crystal & symmetry & case & theory & remark & highest optical phonon frequency at Γ [1/cm] & experiment \\
\hline
ScZn$_{2}$In & P4/mmm & - & PET-OMat-S (machine-learned potential) & without LO-TO splitting & 219 & - \\
NbPt & Pmma & - & r2SCAN & without LO-TO splitting & 208 & - \\
CdSnSSe & P$\bar{6}$m2 & fixed CdPbSSe cell & HSE06 & without LO-TO splitting & 224 & - \\
Ag3PO4 & R3c & - & r2SCAN & without LO-TO splitting & 1002 & - \\
Pt$_{3}$Cd & Pm$\bar{3}$m & +1.6% biaxial strain parallel to (001), zero out-of-plane strain & PBEsol & without LO-TO splitting & 180 & - \\
Ca4NAsTe & Cmcm & - & PBEsol & without LO-TO splitting & 485 & - \\
LiO & C2/m & -1.2% uniaxial strain along [010] & PBEsol & without LO-TO splitting & 882 & unstrained LiO (P63/mmc): highest zone-centre phonon = 788 cm⁻¹ (powder, Raman) \\
Al$_{2}$HfN & Immm & - & r2SCAN & without LO-TO splitting & 470 & - \\
Ca2PtGaO6 & R-3 & at 4 GPa & HSE06 & without LO-TO splitting & 789 & - \\
zinc-blende ZnO & - & -1.6% [110] uniaxial strain & Tersoff (force field) & without LO-TO splitting & 680 & ZnO (P63mc): highest zone-centre phonon = 552 cm⁻¹ (the silent B1 mode, at 10 K, by inelastic neutron scattering, on a single crystal) \\
Pt$_{5}$AuIn$_{2}$ & I4/mmm & - & PBEsol & without LO-TO splitting & 188 & - \\
BaCdMgTe$_{3}$ & Cmcm & - & PBEsol & without LO-TO splitting & 272 & - \\